Calculated properties

Crystal & Space group & System & observed & Method & Remark & Result \\
\hline
marcasite-type osmium diantimonide & - & (100) facet, d$_{slab}$ = 14.9 Å & - & LDA & - & surface energy σ 2.3 J/m2 \\
zirconium nickel tin half-Heusler & - & - & volume 18.91 Å³/atom (diffraction) & r2SCAN & - & volume 19 Å³/atom \\
alpha-lead(II) fluoride & - & (001) facet, d$_{slab}$ = 7.6 Å & - & PBEsol & - & surface energy σ 0.2 J/m2 \\
Mo3Te4Se2 & - & sheet & - & WC & doubtful: the cell and its end members may not have kept one structure & alloy formation energy referenced to the corresponding MoTe$_2$ and MoSe$_2$ sheets 7.106 meV/atom \\
Pb$_4$C$_3$Ge & P-4m2 & boron incorporated on the carbon sublattice (B$_{C}$) (site 1 of 2), B doping level: 16.7% & - & PBEsol & doubtful: the average over energy may be far from the value at the Fermi level itself, and can even change the other way & electronic density of states near the Fermi level (within about 0.4 eV) 0.170 states/eV per atom \\
BaLa2HfO6 & P21/c & (001) surface, 8.7 Å film & - & WC & - & ionization potential (IP) 3.8 eV \\
Al$_3$GaP$_2$N$_2$ & Cmc2$_1$ & - & - & PET-MAD-S 1.6+D3(BJ) (machine-learned potential) & - & bulk modulus K 132 GPa \\
face-centered cubic palladium & - & - & - & PBE & doubtful & electronic density of states near the Fermi level (within about 0.4 eV) 1.650 states/eV per atom \\
titania & Pnma & (001) facet, d$_{slab}$ = 13.5 Å & TiO2 (rutile, P42/mnm): mean surface energy 2.2 J/m² (anhydrous surface) & MACE-MPA-0+D3(BJ) (machine-learned potential) & doubtful & surface energy σ 1.0 J/m2 \\
ordered In$_{0.4}$Ga$_{0.6}$As & R3m & - & - & r2SCAN & doubtful: it includes the strain energy of another functional's geometry & ΔH$_f$ -0.4 eV atom⁻¹ \\
TiHf$_2$C$_2$N & I4mm & neutral carbon monovacancy (V$_{C}$) (next to 5 Hf and 1 Ti), 30-site supercell, all Δμ = 0 relative to the elemental phases & - & RPBE & doubtful: it includes the strain energy of another functional's geometry & formation enthalpy 1.2 eV \\
Ti$_2$InC MAX phase & - & - & - & r2SCAN & - & electronic density of states near the Fermi level (within about 0.4 eV) 0.329 states/eV per atom \\
Cd4ZnTe5 & Imm2 & (100) surface, 4.6 Å film & Cd0.8Zn0.2Te (alloy, F-43m): optical gap 1.57 eV (300 K, transmission cut-on energy, optical transmission) & PBE & - & calculated lowest direct bandgap 2.004 eV \\
Ba$_2$SrWO$_6$ & R-3 & neutral barium monovacancy (V$_{Ba}$), 30-site supercell, all Δμ = 0 relative to the elemental phases & - & BLYP & doubtful: it includes the strain energy of another functional's geometry & formation enthalpy 8.6 eV \\
In$_2$Al$_3$AsSb$_4$ & R3m & (11-20) facet, d$_{slab}$ = 6.7 Å & - & PBE+D3(BJ) & doubtful: it includes the strain energy of another functional's geometry & surface energy σ 0.6 J/m2 \\
full-Heusler NbFe$_2$Al & Fm-3m & (110) facet, d$_{slab}$ = 6.3 Å & - & PBE & doubtful & work function Φ 4.5 eV \\